{"formula": "orthorhombic LiVSiO4 (010) surface", "sg": "#62", "xc": "r²SCAN", "specific surface energy [J m⁻²]": 1.0}
{"formula": "chalcopyrite LiAlTe2", "xc": "r²SCAN", "volume per atom [Å³/atom]": 30}
{"formula": "PmCd2F7", "sg": "I4/m", "xc": "HSE06", "remark": "4f levels left out", "calculated minimum direct band gap [eV]": 6.17, "calculated band-gap energy (incl. SOC) [eV]": 6.12}
{"formula": "Rh2Th2O7", "sg": "Fd-3m", "xc": "r²SCAN+U", "formation enthalpy [eV per atom]": -2.6}
{"formula": "Bi-II", "xc": "r²SCAN+rVV10", "magnetization M [μ_B/atom]": 0.0}
{"formula": "rhombohedral Ba12SrO6(O2)7 (31-42) surface", "sg": "#148", "xc": "r²SCAN", "ionization energy (IE) calculated with a semilocal XC functional [eV]": 3.62, "semilocal EA [eV]": -0.22}
{"formula": "trigonal CaAu2AsTe", "sg": "#156", "xc": "r²SCAN", "bulk modulus B [GPa]": 60}
{"formula": "rhombohedral NaTi2TaC2O2", "sg": "#166", "xc": "r²SCAN", "formation enthalpy [eV per atom]": -1.8}
{"formula": "SmOs2Si2", "sg": "I4/mmm", "xc": "r²SCAN", "volume per atom [Å³/atom]": 17}
{"formula": "monoclinic Na7Mg8CdOF23", "sg": "#6", "xc": "r²SCAN+rVV10", "formation enthalpy [eV per atom]": -3.5}
{"formula": "tetragonal Mn3Si", "sg": "#82", "xc": "r²SCAN", "volume per atom [Å³/atom]": 14, "experiment": "Mn3Si (Fm-3m): volume 11.71 Å³/atom (diffraction)"}
{"formula": "Sc2ZrGa", "sg": "P4/mmm", "xc": "r²SCAN", "remark": "the magnetic order is undecided", "maximum magnetic moment on an individual atom [Bohr magnetons]": 0.71, "magnetization [T]": 0.30, "unsigned degree of spin polarisation at EF [%]": 6, "energy by which FM order is favored over the best competing order [meV per magnetic atom]": 2}